DFT results

Within r2SCAN+DMFT at 600 K with a fixed double counting, Mn3Ti3GeSi2 (Pnma) is found to have a magnetic ions' share of the states at the poorer edge of the gap by DMFT, taken as 0 if there is no gap or a wide band sets it of 0.00 %.
o-phosphorus(V) oxide(110) surface was studied in r2SCAN+rVV10, where its surface energy equals 1.09 J/m².
As measured, HoVO4 (I41/amd) has a bulk modulus of 143 GPa (powder, high-pressure X-ray diffraction in argon). HoVO4 (P4/nbm) was studied in DFT (r2SCAN), where its bulk modulus equals 161 GPa.
Hf2Te5 (P-3m1) was studied in DFT (r2SCAN), where its density equals 7.13 g/cm³, its energy above competing phases equals 25 meV/atom, its cohesive energy equals 4.27 eV/atom and its states at Fermi level equals 0.08 per eV per atom.
Within r2SCAN+rVV10, ZrN2O5 (P2) is found to have a volume of 16.5 Å³ per atom.
V2AlAs3 (P63mc) was studied in r2SCAN+rVV10, where its magnetic moment equals 0.00 μB per atom.
InY3N4 (R-3m) was studied in DFT (r2SCAN), where its formation energy equals -1.45 eV per atom.
As2Se2S(401) surface (C2/m) was studied in r2SCAN+rVV10, where its surface energy equals 0.21 J/m².
Within DFT (r2SCAN), RuIn2SrO6 (P2_1/c) (remark: the magnetic order is undecided) is found to have a magnetic moment of 0.15 μB per atom.
Zn5La4P (P-3m1) was studied in DFT (r2SCAN), where its density equals 5.93 g/cm³, its energy above competing phases equals 61 meV/atom, its cohesive energy equals 3.26 eV/atom and its states at Fermi level equals 0.75 per eV per atom.
Within DFT (r2SCAN), NiScTh (Ima2) is found to have a volume of 21.5 Å³ per atom.
Within r2SCAN+rVV10, PtScAs (F-43m) is found to have a volume of 19.0 Å³ per atom.
Within r2SCAN+U, RuAlO4 (I4_1md) is found to have a bulk modulus of 236 GPa.
CrNi2O5 (I4_1/amd) was studied in r2SCAN+U, where its bulk modulus equals 134 GPa.
CuK3Sb2 (C2/c) was studied in DFT (r2SCAN), where its formation energy equals -0.36 eV per atom.
Within DFT (r2SCAN), HfPdO2 (R-3m) is found to have a formation energy of -2.28 eV per atom.
Within DFT (r2SCAN), NaCoH4 (Cmcm) is found to have a density of 3.00 g/cm³, an energy above competing phases of 92 meV/atom and a cohesive energy of 2.60 eV/atom.
In the lab, Ni3S2 (R32) shows a volume of 13.60 Å³/atom (diffraction). Within DFT (r2SCAN), nickel subsulphide (R32) is found to have a volume of 13.1 Å³ per atom.
Heusler Co2FeGe (Fm-3m) (double counting: fixed, bands: r2scan, kelvin: 600) was studied in r2SCAN+DMFT at 600 K with a fixed double counting, where its magnetic ions' share of the states at the poorer edge of the gap by DMFT, taken as 0 if there is no gap or a wide band sets it equals 0.00 % and its mean lasting moment of the Fe atoms by DMFT equals 2.56 μB.
CaBaGeTe4 (I-4) was studied in r2SCAN+rVV10, where its density equals 4.98 g/cm³, its energy above competing phases equals 117 meV/atom and its cohesive energy equals 3.74 eV/atom.
Ba3HfSe5 (C2/c) was studied in DFT (r2SCAN), where its density equals 5.72 g/cm³, its energy above competing phases equals 62 meV/atom and its cohesive energy equals 4.87 eV/atom.
CuPd3V4 (C222) was studied in DFT (r2SCAN) (remark: the magnetic order is undecided), where its magnetic moment equals 0.84 μB per atom.
Within DFT (r2SCAN), IrBaTe3 (C2/c) is found to have a density of 7.19 g/cm³, an energy above competing phases of 73 meV/atom, a cohesive energy of 4.18 eV/atom and a states at Fermi level of 0.31 per eV per atom.
In2ScN3 (P6_3mc) was studied in DFT (r2SCAN), where its magnetic moment equals 0.00 μB per atom.
Within DFT (r2SCAN), BaCs2I4 (I-42d) is found to have a calculated band gap of 4.29 eV.
Within DFT (r2SCAN), Hf3AlN5 (P6_3/mmc) is found to have a volume of 11.7 Å³ per atom.
The (20-25) surface of InSn3Sb (R3m) was studied in r2SCAN+rVV10, where its surface energy equals 0.80 J/m².
Within DFT (r2SCAN), TaSiO4 (P1) is found to have a density of 5.44 g/cm³, an energy above competing phases of 63 meV/atom and a cohesive energy of 6.91 eV/atom.
B3P3N8 (C2) was studied in hybrid DFT (HSE06), where its Young's modulus in HSE06 equals 592 GPa, its shear modulus equals 244.8 GPa and its bulk modulus equals 338 GPa.
Within r2SCAN+rVV10, Ga2TiS5 (Pm) is found to have a formation energy of -1.06 eV per atom.
Within r2SCAN+rVV10, CuAuO(SeO3) (P-1) is found to have a largest atomic moment of 0.65 μB, a magnetisation of 0.00 T and a lead of parallel spins over the best other order of -13 meV per magnetic atom.
Within DFT-PBEsol, HfTa2W4 (R-3m) is found to have a volume of 17.6 Å³ per atom.